Computed values

At the mBEEF level, orthorhombic BaAg2VS4 in #23 (remark: doubtful: it includes the strain energy of another functional's geometry) shows a formation enthalpy of -1.00 eV per atom. According to GGA-PBEsol, monoclinic SrTlO2Br in #11 has a formation enthalpy of -1.66 eV per atom. According to r²SCAN, orthorhombic Ti3GaC in #63 has a formation enthalpy of -0.79 eV per atom. At the r²SCAN level, hexagonal RuSn8 in #189 shows a formation enthalpy of 0.09 eV per atom. According to r²SCAN, monoclinic Cs4Rb4ZnHgBi4 in #12 has a formation enthalpy of -0.51 eV per atom. According to HSE, hexagonal lutetium oxyselenide (Lu2O2Se) in #194 has a formation enthalpy of -3.23 eV per atom. According to GGA-PBEsol, hexagonal CaCuIn in #189 has a formation enthalpy of -0.30 eV per atom. At the rMS-RPBEl level, tetragonal LaCuCoP2 in #119 (remark: doubtful: it includes the strain energy of another functional's geometry) shows a formation enthalpy of -0.77 eV per atom. At the GGA-PBEsol level, hexagonal SrZn2 in #194 shows a formation enthalpy of -0.18 eV per atom. At the GGA-PBEsol level, orthorhombic Ni2AuZn in #59 shows a formation enthalpy of -0.11 eV per atom. At the r²SCAN level, hexagonal La2Pd2SiAs in #187 shows a formation enthalpy of -1.19 eV per atom. According to HSE, rhombohedral PdAuBi6 in #148 (remark: doubtful: it includes the strain energy of another functional's geometry) has a formation enthalpy of -0.06 eV per atom. At the GGA-PBEsol level, monoclinic YAgSSe in #4 shows a formation enthalpy of -1.30 eV per atom. According to GGA-PBEsol, rhombohedral Ga7Te10 in #155 has a formation enthalpy of -0.28 eV per atom. In the lab, it shows a formation enthalpy of -958 kJ/mol (relying on a tabulated enthalpy of Ga₂Te₃, at 298 K, by the electromotive force method). At the MS2 level, Sn3Pb in I-42d shows a formation enthalpy of 0.01 eV per atom. According to vdW-DF3-opt1, Si2C3 in Cm (remark: doubtful: it includes the strain energy of another functional's geometry) has a formation enthalpy of 0.19 eV per atom. According to PET-MAD-S 1.6 (machine-learned potential), Y2Pd6B in R-3m (remark: doubtful) has a formation enthalpy of -0.85 eV per atom. At the DFT-LDA level, Y3Si4 in Cmcm (remark: doubtful: it includes the strain energy of another functional's geometry) shows a formation enthalpy of -0.82 eV per atom. At the HSE level, hexagonal Y3CuAl3Ge2 in #189 (remark: doubtful: it includes the strain energy of another functional's geometry) shows a formation enthalpy of -0.75 eV per atom. At the GGA-PBEsol level, Li5CuO4 in C2/m shows a formation enthalpy of -1.61 eV per atom. According to HSE, Ti4Rh4As3P in P-43m has a formation enthalpy of -1.18 eV per atom. According to TM, cubic Fe5Rh3 in #229 (remark: doubtful: it includes the strain energy of another functional's geometry) has a formation enthalpy of -0.05 eV per atom. According to HSE, hexagonal HfZr5O6 in #189 has a formation enthalpy of -2.77 eV per atom. According to r²SCAN, monoclinic Mo3PtSe3STe4 in #8 has a formation enthalpy of -0.46 eV per atom.